Simulation summary

Formula  Symmetry  Case  experiment  Theory  Remark  Result
PtCoFe  No. 62  -  -  DFT (PBEsol)  -  density 13.80 g/cm³; mean distance to the nearest neighbour 2.538 Å; lattice constant a 4.479 Å; lattice constant b 4.208 Å; lattice constant c 7.910 Å; mean distance from the Pt site to its 12 nearest neighbours 2.613 Å
NbTaC2  No. 10  P2/m ordering  -  DFT (r2SCAN)  -  energy of formation -0.72 eV/atom
PdS2  Pnnm  +1.2% biaxial strain in the (100) plane  -  DFT (r2SCAN)  -  density of states within about 0.2 eV of the Fermi level 0.536 states/eV per atom; energy relative to the unstrained cell 2.104 meV/atom; mean in-plane stress, positive in tension 1.523 GPa
BiSn3Ag4Ba2  No. 115  -  -  GAM  -  density of states within about 0.2 eV of the Fermi level 0.509 states/eV per atom
TaPd6Zn  P4/mmm  at 6 GPa  -  MS-B86bl  doubtful  density of states within about 0.2 eV of the Fermi level 0.425 states/eV per atom
Mo4Ta3  No. 139  -  -  hybrid DFT (HSE06)  -  energy of formation -0.22 eV/atom
CoCrF6  No. 148  -  -  vdW-DF-cx  doubtful: it includes the strain energy of another functional's geometry  energy of formation -2.29 eV/atom
Hf3Se4Te2  C2/m  -  -  DFT (LDA)  -  density of states within about 0.2 eV of the Fermi level 0.129 states/eV per atom
WNbNaO6  No. 113  -  -  DFT (r2SCAN)  -  volume 12.4 Å³/atom
GaAuNa2F6  No. 12  (100) plane strained biaxially by -1%  -  hybrid DFT (HSE06)  -  lattice constant a 7.050 Å; lattice constant b 8.710 Å; lattice constant c 5.487 Å; density 4.844 g/cm³; mean distance to the nearest neighbour 1.988 Å; shortest distance from Na to its first shell of neighbours 2.263 Å
Sn2VS3Te2Se  No. 8  -  -  rev-vdW-DF2  -  density 5.264 g/cm³; mean distance to the nearest neighbour 2.582 Å; lattice constant a 13.97 Å; lattice constant b 3.541 Å; lattice constant c 9.489 Å; β of the conventional cell 105.0 °
C6H8F4Hg2N2  No. 2  -  -  PET-MAD-S 1.6+D3(BJ) (machine-learned potential)  -  energy of formation -0.50 eV/atom
ScCuHfSe4  Imma  -  -  DFT (r2SCAN)  -  lattice constant a 7.686 Å; lattice constant b 7.710 Å; lattice constant c 10.91 Å; density 6.195 g/cm³; mean distance to the nearest neighbour 2.490 Å
Nb4N3  R-3m  -  -  PBEsol+DMFT  -  largest lasting moment of a d shell in the paramagnet 0.069 μB; largest instantaneous moment of a d shell 1.676 μB; mass enhancement of the quasiparticles 1.103
NiScC2  No. 38  -  -  MACE-MPA-0 (machine-learned potential)  -  volume 10.7 Å³/atom
beta-HgS  F-43m  +3.6% uniaxial strain along [110], other dimensions held  HgS (F-43m): optical gap = 0.54 eV (film, absorption edge from transmission and reflection)  ωB97X  -  calculated band gap 4.42 eV